Simulation summary

DFT-r2SCAN run on UBi2O6 (P-3m1), +1.5% biaxial strain in the (0001) plane, other dimensions held finished: static dielectric constant = 59
DFT-r2SCAN run on AcFeO6Br (No. 149) (remark: doubtful: the run may have ended in a false, metastable or unconverged electronic or spin state) finished: density of states within about 0.2 eV of the Fermi level = 0.441 states/eV per atom, spin polarisation near the Fermi level = -4.64 %, largest spin moment on one atom = 2.725 μB
DFT-r2SCAN run on Hf5Ga3 (No. 193) finished: volume = 19 Å³ per atom [expt.: volume 19.48 Å³/atom (diffraction)]
DFT-r2SCAN run on Ga3Al3N5P (Pmm2), -1.5% uniaxial strain along [010], other dimensions held finished: reflectance at 589 nm = 17.48 %, refractive index at 589 nm = 2.433, extinction coefficient at 589 nm = 0.093, refractive index at 193 nm = 2.726, extinction coefficient at 193 nm = 1.754